Calculated properties

When BaPt₂Cd (No. 166) is calculated with GGA-PBEsol (remark: without LO-TO splitting), the highest optical phonon frequency at Γ is 193 cm^-1.
When CsNaHgF₆ (No. 156) is calculated with r2SCAN meta-GGA (remark: without LO-TO splitting), the highest optical phonon frequency at Γ is 464 cm^-1.
When magnesium oxide (+0.5% uniaxial strain along [111]) is calculated with DFT-LDA, the volume is 9 Å^3/atom. Experiment gives unstrained MgO (Fm-3m) a volume of 9.35 Å³/atom (300 K, diffraction).
We ran GGA-PBEsol on ZnCrF6 (R-3) (remark: doubtful) and found that its unit cell dimension a is 5.034 angstrom.